DFT results

GFN1-xTB (tight binding) gives SiSn [P6_3/mmc, no. 194] a volume per atom of 18.8 Å³ per atom.

rSCAN predicts that TaAl [P4/mmm, no. 123] (+2% [001] uniaxial strain) has a volume per atom of 16.7 Å³ per atom.

GGA-PBE gives Fe3Sn [Fm-3m, no. 225] (spin-restricted) a volume per atom of 12.8 Å³ per atom. When Fe3Sn (P63/mmc) is measured, the volume is 13.98 Å³/atom (diffraction).

MACE-MPA-0 (machine-learned potential) gives SrPbF4 [R-3m] a volume per atom of 17.5 Å³ per atom.

PET-MAD-S 1.6 (machine-learned potential) gives BaPd2CSe [P4mm, no. 99] (-1% (100) biaxial strain) a volume per atom of 19.8 Å³ per atom.

RPBE gives iron (Fe) [Im-3m, no. 229] (initial structure: Fmmm) a volume per atom of 11.8 Å³ per atom. In experiments on it, the volume is 11.76 Å³/atom (298 K, diffraction).

GGA-PBEsol gives spinel zinc indate [Fd-3m, no. 227] a volume per atom of 12.7 Å³ per atom.

PET-OMat-S (machine-learned potential) gives HfTiSi4 [Amm2, no. 38] a volume per atom of 15.4 Å³ per atom.

PET-OMat-S (machine-learned potential) predicts that In2CoNiBi2 [R3m, no. 160] (+2.25% [0001] uniaxial strain) has a volume per atom of 22.2 Å³ per atom.

GGA-PBEsol predicts that CoInCu [P3m1, no. 156] has a volume per atom of 14.6 Å³ per atom.

r²SCAN predicts that HgZnS2 [P63mc] (+2.25% uniaxial strain along [1-100]) has a volume per atom of 22.8 Å³ per atom.

MACE-MPA-0 (machine-learned potential) gives Ba2BiTaS6 [Fm-3m, no. 225] (at 4 gigapascals) a volume per atom of 25.8 Å³ per atom.

GGA-PBE gives SnSi2Ge3 [P3m1] (+2.4% uniaxial strain along [1-100]) a volume per atom of 25.0 Å³ per atom.

AM05 predicts that zhangpeishanite (BaFCl) has a volume per atom of 23.2 Å³ per atom. Experimentally, it has a volume of 23.56 Å³/atom (diffraction).

PBE+D3(BJ) predicts that TiSn2PtS8 [P2/m, no. 10] has a volume per atom of 20.2 Å³ per atom.

GGA-PBE gives ZrTi3N4 [Cmmm, no. 65] a volume per atom of 10.3 Å³ per atom.

r²SCAN gives Ta2W2Ge3Si5 [Pm] (+1.2% uniaxial strain along [001]) a volume per atom of 14.7 Å³ per atom.

PET-OMat-S (machine-learned potential) predicts that WCrB8 [C2/m] (-3% biaxial strain in the (100) plane) has a volume per atom of 7.7 Å³ per atom.

MACE-MPA-0 (machine-learned potential) predicts that Fe2Co3Pt [Cmmm, no. 65] (-2% [001] uniaxial strain) has a volume per atom of 12.4 Å³ per atom.

GGA-PBEsol predicts that ZrSiO4 [P-421m] (at 2.5 GPa) has a volume per atom of 10.1 Å³ per atom. Experimentally, ZrSiO4 (I41/amd) at ambient pressure has a volume of 10.93 Å³/atom (diffraction).

GFN1-xTB (tight binding) gives HfSi3C4 [P-4m2] a volume per atom of 12.5 Å³ per atom.

GGA-PBE predicts that WMoN2 [Pmm2, no. 25] (+3% (001) biaxial strain) has a volume per atom of 10.7 Å³ per atom.

DFT-LDA predicts that Al2GaAs3 [I-4m2, no. 119] has a volume per atom of 22.4 Å³ per atom.

GGA-PBEsol predicts that PtNi3Ge2Si2 [Pm, no. 6] has a volume per atom of 13.3 Å³ per atom.

SevenNet-0 (machine-learned potential) gives Hf2Au3Al3 [Amm2] a volume per atom of 17.7 Å³ per atom.

GGA-PBEsol gives YSc2In2N5 [R3m] a volume per atom of 12.3 Å³ per atom.

GGA-PBEsol predicts that GaBP2 [R3m, no. 160] (+0.5% [0001] uniaxial strain) has a volume per atom of 15.7 Å³ per atom.

MACE-MPA-0 (machine-learned potential) gives body-centered cubic gold a volume per atom of 18.2 Å³ per atom. When Au (Fm-3m) is measured, the volume is 16.96 Å³/atom (diffraction).

MACE-MPA-0 (machine-learned potential) predicts that Ba3Zr3In2C2 [P-4m2, no. 115] has a volume per atom of 26.8 Å³ per atom.

PBE+D3(BJ) gives AlB2N3 [Amm2, no. 38] (at 1 gigapascals) a volume per atom of 10.5 Å³ per atom.

rigid-ion Morse (force field) predicts that normal spinel Mg2TiO4 [Fd-3m] (at 7.5 GPa) has a volume per atom of 10.4 Å³ per atom.

GGA-PBEsol predicts that Pb2SnZrO6 [P4/mmm, no. 123] has a volume per atom of 13.8 Å³ per atom.